Relaxed structures from a DFT study of InGaZnO4 (R3m) with Ta on 6.25% of the Zn sites (7.7×10²⁰ cm⁻³); crystal with Ga and Zn in separate layers, periodic array of neutral dopants, at the undoped r2SCAN lattice

They can include metastable forms, forms that only their symmetry keeps from distorting, and reference structures, such as a clean host or a free molecule. Many lattices were held, and may come from another functional.

A doped cell (16 Ga, 16 In, 64 O, 1 Ta and 15 Zn atoms), relaxed in r2SCAN on the undoped crystal's lattice:
112
Lattice="-6.6213 3.8228 8.5883 6.6213 3.8228 8.5883 0 7.6456 -8.5883" pbc="T T T"
O 0 7.673 -6.043
O 0 3.851 -4.103
O -1.631 6.677 -4.103
O 1.631 6.677 -4.103
O -3.271 9.581 -4.119
O 3.271 9.581 -4.119
In 0 7.716 -3.159
O -1.634 8.573 -1.996
O 1.634 8.573 -1.996
O 0 5.737 -1.911
Ta 0 5.735 -0.027
Zn -1.74 8.67 -0.048
Zn 1.74 8.67 -0.048
Zn -3.329 11.458 0.004
Zn 3.329 11.458 0.004
Zn 0 11.468 0.056
O -1.592 4.816 0.345
O 1.592 4.816 0.345
O 0 7.573 0.348
O 0 1.897 0.529
O -3.323 7.653 0.53
O 3.323 7.653 0.53
O -4.982 10.504 0.556
O -1.671 10.517 0.56
O 1.671 10.517 0.56
O 4.982 10.504 0.556
O 0 5.734 2.291
O -1.655 2.937 2.407
O 1.655 2.937 2.407
O -3.251 5.7 2.407
O 3.251 5.7 2.407
O -1.596 8.567 2.408
O 1.596 8.567 2.408
Ga 0 1.943 2.501
Ga -3.285 7.63 2.501
Ga 3.285 7.63 2.501
O -4.944 8.588 2.545
O 4.944 8.588 2.545
Ga -4.972 10.51 2.514
Ga -1.655 10.507 2.531
Ga 1.655 10.507 2.531
Ga 4.972 10.51 2.514
O -3.317 11.465 2.526
O 0 11.463 2.496
O 3.317 11.465 2.526
Ga -1.661 4.775 2.713
Ga 1.661 4.775 2.713
Ga 0 7.652 2.712
O 0 2.001 4.447
O -3.236 7.602 4.447
O 3.236 7.602 4.447
O -4.926 4.8 4.469
O 4.926 4.8 4.469
O -1.655 10.468 4.47
O 1.655 10.468 4.47
O 0 13.38 4.472
O -1.598 4.812 4.572
O 1.598 4.812 4.572
O 0 7.581 4.572
In -4.908 8.568 5.432
In 4.908 8.568 5.432
In -3.308 11.471 5.52
In 0 11.465 5.536
In 3.308 11.471 5.52
In -1.655 2.869 5.616
In 1.655 2.869 5.616
In -3.31 5.734 5.615
In 3.31 5.734 5.615
In -1.655 8.602 5.615
In 1.655 8.602 5.615
In 0 5.735 5.774
O -3.322 3.817 6.629
O 3.322 3.817 6.629
O -4.982 6.723 6.592
O 4.982 6.723 6.592
O -3.347 9.554 6.592
O 0 9.569 6.628
O 3.347 9.554 6.592
O -1.665 12.418 6.584
O 1.665 12.418 6.584
O 0 3.787 6.685
O -1.688 6.709 6.684
O 1.688 6.709 6.684
Zn -4.949 6.583 8.54
Zn 4.949 6.583 8.54
Zn -3.208 9.596 8.54
Zn 3.208 9.596 8.54
Zn -1.635 12.436 8.544
Zn 1.635 12.436 8.544
Zn 0 15.269 8.543
Zn -1.656 6.69 8.643
Zn 1.656 6.69 8.643
Zn 0 9.578 8.591
O -3.315 5.719 9.148
O 3.315 5.719 9.148
O -1.644 8.613 9.148
O 1.644 8.613 9.148
O 0 11.485 9.145
O 0 5.735 9.153
Ga -3.316 5.738 11.119
Ga 0 5.734 11.121
Ga 3.316 5.738 11.119
O -1.66 6.693 11.085
O 1.66 6.693 11.085
Ga -1.661 8.604 11.118
Ga 1.661 8.604 11.118
O 0 9.564 11.115
Ga 0 11.475 11.102
In -1.659 6.692 14.124
In 1.659 6.692 14.124
In 0 9.554 14.107
O 0 7.656 15.171
